With PBE+D3(BJ), we obtain for Sn₂VS₂Se₄ (#8) ((001) biaxial strain, ε = +1.5%) a cell volume per atom of 22.7 Å³/atom.
Calculations on HgZn5S6 (P3m1) with DFT-PBE yield a cell volume per atom of 21.2 Å³/atom.
With DFT-r2SCAN, we obtain for BeSO₄ (beryllium sulfate) (#82) a cell volume per atom of 11.6 Å³/atom. In experiments on BeSO4 (I-4), the volume is 11.59 Å³/atom (diffraction).
Calculations on ceria (cerium dioxide) (#225) with revPBE yield a cell volume per atom of 13.9 Å³/atom. In the lab, CeO2 (Fm-3m) shows a volume of 13.20 Å³/atom (diffraction).
Calculations on VGaC₂ (#186) with SevenNet-l3i5 (machine-learned potential) yield a cell volume per atom of 12.1 Å³/atom.
Calculations on MnCoLuO₄ (#160) ((0001) biaxial strain, ε = -3%) with DFT-PBE yield a cell volume per atom of 11.8 Å³/atom.
With SevenNet-0 (machine-learned potential), we obtain for NiPdPtFe (#47) ((010) biaxial strain, ε = -2.4%) a cell volume per atom of 13.3 Å³/atom.
Calculations on ZrGe₂SiO₈ (#35) with DFT (LDA) yield a cell volume per atom of 9.6 Å³/atom.
With DFT-PBE, we obtain for BiNiO3 (R3c) (+3% biaxial strain in the (11-20) plane) a cell volume per atom of 12.2 Å³/atom.
Calculations on LiCoZr2F11 (C2/m) with PBE+U yield a cell volume per atom of 14.0 Å³/atom.
With DFT-PBE, we obtain for Tl₂As₂HfS₆ (#147) a cell volume per atom of 26.7 Å³/atom.
With MACE-MPA-0 (machine-learned potential), we obtain for Sn₂Al₂FeMn (#115) a cell volume per atom of 17.5 Å³/atom.
With Buckingham (force field), we obtain for TiO2 (P6222) a cell volume per atom of 21.4 Å³/atom. Measurements on TiO2 (P42/mnm) find a volume of 10.41 Å³/atom (diffraction).
With MACE-MPA-0 (machine-learned potential), we obtain for Cu₂In (#191) a cell volume per atom of 15.4 Å³/atom.
Calculations on Ga2Al2Sb3As (Fmm2) with PBE+D3(BJ) yield a cell volume per atom of 27.6 Å³/atom.
With DFT-PBE, we obtain for La₂SSe₂ (#187) a cell volume per atom of 35.1 Å³/atom.
Calculations on Zr₂Hf₂C₃N (#166) with DFT-PBEsol yield a cell volume per atom of 12.3 Å³/atom.
Calculations on Al₂LuYO₆ (#164) ((0001) biaxial strain, ε = +1%) with DFT-PBE yield a cell volume per atom of 11.7 Å³/atom.
Calculations on FeNbO₄ (iron(III) niobate) (#65) (spin-paired calculation) with WC yield a cell volume per atom of 10.2 Å³/atom. When FeNbO4 (P2/c) is measured, the volume is 10.82 Å³/atom (diffraction).
With SevenNet-0 (machine-learned potential), we obtain for NaRbH₂O₂ (#6) ((001) biaxial strain, ε = +1%) a cell volume per atom of 17.4 Å³/atom.
Calculations on Li2TaNbO6 (R-3) (+3% biaxial strain in the (0001) plane) with SevenNet-l3i5 (machine-learned potential) yield a cell volume per atom of 11.4 Å³/atom.
With DFT-PBE, we obtain for MoNbO₅ (#38) ([001] axis strained uniaxially by -0.5%) a cell volume per atom of 13.8 Å³/atom.
With PET-MAD-S 1.6+D3(BJ) (machine-learned potential), we obtain for Pb2HfTiO6 (I4/m) (+0.8% biaxial strain in the (001) plane) a cell volume per atom of 13.0 Å³/atom.
With DFT-PBE, we obtain for ZrO₂ (zirconium dioxide) (#137) a cell volume per atom of 11.6 Å³/atom. In the lab, it shows a volume of 11.13 Å³/atom (diffraction).